compound, symmetry, case, theory, remark, result, expt.
Li3P (trilithium phosphide), "Fm-3m, #225", compare: structure, PBEsol, -, V_PBEsol 12.79 Å³ per atom; formation energy calculated with the PBEsol functional -0.688 eV per atom, "Li3P (P63/mmc): volume = 14.63 Å³/atom (167 K, diffraction)"
WOs2, "C2/m, #12", -, r2SCAN, -, mass density 21.35 g/cc; cohesive energy (E_coh) 8.06 eV per atom; Fermi-level density of states 0.797 per eV per atom, -
D022 NbNi3, -, -, r2SCAN+rVV10, -, mass density 9.35 g/cc; energy relative to competing phases 8 meV/atom; cohesive energy (E_coh) 5.65 eV per atom; Fermi-level density of states 0.38 per eV per atom, -
threefold vacancy in polar HfO2 at Δμ(O) = −2 eV, -, -, "Our DFT code (r2SCAN, Freysoldt)", -, adiabatic detrapping energy of the first captured electron 2.23 eV; E_rel (first electron) 1.04 eV; first-electron optical trap depth 3.27 eV; U (correlation energy) 0.528 eV; binding energy Eb 0.000 eV, -
Cs3As5O9, "P31m, #157", -, r2SCAN, -, ΔHf -1.5 eV per atom, -
Al2CO (aluminium monoxycarbide), "Pmc21, #26", -, HSE06, -, calculated energy gap 3.6 eV, -
Cs2LiScBr6, "P-3m1, #164", -, r2SCAN+rVV10, -, mass density 4.18 g/cc; energy relative to competing phases -20 meV/atom; cohesive energy (E_coh) 3.66 eV per atom, -
Nb-doped MoSe2 (10^20.7 cm⁻³) grown at 1100 °C with an anion share of 0.72, -, -, VASP (PBEsol with hybrid band edges), an upper limit, log₁₀(compensating charge density/cm⁻³) 12, -
CsBaI3, Cmcm, -, HSE06, -, calculated energy gap 4.6 eV, -
Sc3AlN, "Pm-3m, #221", -, r2SCAN, -, average volume per atom 17 Å³ per atom, -
VMo2S4, "C2/m, #12", -, r2SCAN, -, mass density 5.32 g/cc; energy relative to competing phases 21 meV/atom; cohesive energy (E_coh) 4.95 eV per atom, -
ThNH, R-3m, -, r2SCAN+rVV10, -, ΔHf -1.5 eV per atom, -